Compound & Symmetry & System & Theory & Remark & Volume [Å³ per atom] & expt. \\
\hline
CuS$_{4}$Sb & #15 & - & r2SCAN+D4 & - & 26 & - \\
ZrTi5AgIn & Pmm2 & - & DFT (PBEsol) & - & 18 & - \\
Pb$_{4}$SSe$_{2}$Te & #160 & - & AM05 & - & 38 & - \\
Cu$_2$TlBSe$_4$ & I$\bar{4}$ & - & r2SCAN+SOC & - & 21 & - \\
GeSi$_{4}$ & #12 & - & DFT (PBEsol) & - & 21 & - \\
Mg$_{2}$ScZn$_{6}$ & #191 & - & HSE06 hybrid DFT & - & 17 & - \\
IO$_{6}$ScSn & #149 & - & MACE-MPA-0 (machine-learned potential) & - & 15 & - \\
GePt$_{6}$Si$_{3}$ & #12 & - & r2SCAN meta-GGA & - & 15 & - \\
ordered BaTeSe$_{0.5}$S$_{0.5}$ & P1 & - & MS0 & - & 37 & - \\
Ba2CN2Br2 & C2/m & - & DFT-LDA & - & 25 & - \\
CuRh$_{3}$Y$_{2}$ & #166 & - & DFT-LDA & - & 16 & - \\
wurtzite gallium phosphide & #186 & +3% equibiaxial strain in (11$\bar{2}$0) & PET-MAD-S 1.6 (machine-learned potential) & - & 21 & unstrained GaP (F-43m): volume = 20.24 Å³/atom (diffraction) \\
Ge$_{4}$SiSn$_{3}$ & #38 & +0.5% equibiaxial strain in (100) & GFN1-xTB (tight binding) & - & 26 & - \\
AgCuSSiTe$_{3}$Zn & #1 & - & r2SCAN meta-GGA & - & 26 & - \\
HgNa$_{2}$O$_{2}$ & #139 & -0.5% [100] uniaxial strain & PBEsol+D3 & - & 15 & unstrained HgNa2O2 (I4/mmm): volume = 15.58 Å³/atom (diffraction) \\
SSe$_{7}$Ti$_{2}$Zr$_{2}$ & #8 & - & r2SCAN+rVV10 & - & 24 & - \\
V2WB6 & R-3m & - & HISS & - & 8 & - \\
As$_{2}$Be$_{2}$LiNa & #164 & - & PET-OMat-S (machine-learned potential) & - & 17 & - \\
BaFLaS$_{2}$ & #129 & - & r2SCAN+SOC & - & 26 & - \\
NiZnTe & F-43m & - & DFT (PBEsol) & - & 17 & - \\
BCl$_{2}$O$_{3}$RbZn$_{2}$ & #155 & pressure: 6 GPa & r2SCAN+D4 & - & 17 & - \\
Mo$_{3}$Ni$_{2}$Ta & #42 & - & r2SCAN meta-GGA & - & 14 & - \\
CuNiTe & #216 & - & DFT-LDA & - & 16 & - \\
antiperovskite NSbSr$_{3}$ & #221 & -3% equibiaxial strain in (001) & AM05 & - & 26 & - \\
Nb$_{3}$Pd$_{2}$ & #139 & +1.5% equibiaxial strain in (001) & HSE06 hybrid DFT & - & 17 & - \\
GeMn$_{2}$Te$_{4}$ & #121 & - & SevenNet-l3i5 (machine-learned potential) & doubtful: it relaxed to a cell whose proportions differ from the given one's by over 8% & 33 & - \\
N$_{2}$YZr & #123 & - & OFR2 & - & 13 & - \\
BN (boron nitride) & #42 & pressure: 1 GPa & r2SCAN+rVV10 & - & 9 & BN (F-43m) at ambient pressure: volume = 5.91 Å³/atom (diffraction) \\
Br$_{2}$Cl$_{2}$InO$_{4}$Sc$_{3}$ & #42 & - & HSE06+D3(BJ) & - & 19 & - \\
Ba$_{3}$OS$_{2}$ & #164 & +2.4% [1$\bar{1}$00] uniaxial strain & LAK & - & 30 & - \\
rocksalt aluminum arsenide & - & - & r2SCAN meta-GGA & - & 18 & AlAs (F-43m): volume = 22.67 Å³/atom (diffraction) \\
AsBaGaRh$_{2}$ & #107 & -0.5% equibiaxial strain in (100) & HSE06 hybrid DFT & - & 21 & - \\